DFT results

compound, symmetry, functional, remark, result, measured
A15 trimolybdenum silicide, "Pm-3n, No. 223", PBE, -, atomic volume 14.8 Å³ per atom, volume = 14.61 Å³/atom (diffraction)
trigonal elemental selenium, -, PBE, -, theoretical direct band gap 1.21 eV, smallest direct gap = 1.95 eV (at an unstated temperature)
CaHfAu2Ge2, "P-4m2, No. 115", PBE, -, density 9.52 g/cm^3; E_hull (compound itself excluded from the hull) 137 meV atom⁻¹; cohesive energy (E_coh) 4.13 eV per atom; DOS(E_F) 0.004 per eV per atom, -
ScMgSi, "I4/mmm, No. 139", r²SCAN, -, density 2.81 g/cm^3; E_hull (compound itself excluded from the hull) 61 meV atom⁻¹; cohesive energy (E_coh) 4.00 eV per atom; DOS(E_F) 0.32 per eV per atom, -
Co4Ni5H, "I4/mmm, No. 139", r²SCAN, -, largest site-resolved magnetic moment 2.02 Bohr magnetons; saturation magnetisation μ_0M_s 1.27 T; abs((N_↑ − N_↓)/(N_↑ + N_↓)) at E_F 64 %; ferromagnetic stabilization energy relative to the lowest competing magnetic order 42 meV per magnetic atom, -
WTe2Cl6, "P-1, No. 2", r²SCAN+U+rVV10, the magnetic order is undecided, magnetic moment 0.00 μB per atom, -
Y3Ir4Ga4, "Immm, No. 71", PBE, -, formation enthalpy -0.73 eV per atom, -
Eu(OH)2I, "P2_1/m, No. 11", r²SCAN+rVV10, -, density 5.84 g/cm^3; E_hull (compound itself excluded from the hull) -34 meV atom⁻¹; cohesive energy (E_coh) 4.21 eV per atom; DOS(E_F) 0.75 per eV per atom, -
BaHgSnTe4, "I-4, No. 82", r²SCAN+rVV10, -, density 6.05 g/cm^3; cohesive energy (E_coh) 3.07 eV per atom, -
Mn2MoO4, "C2/m, No. 12", r²SCAN+U, -, atomic volume 12.6 Å³ per atom, -
Ti2N2IBr, "P2/c, No. 13", r²SCAN+rVV10, -, shear modulus 31 GPa; elastic modulus 75 GPa, -
KMgI3, "P6_3/mmc, No. 194", r²SCAN+rVV10, -, magnetic moment 0.00 μB per atom, -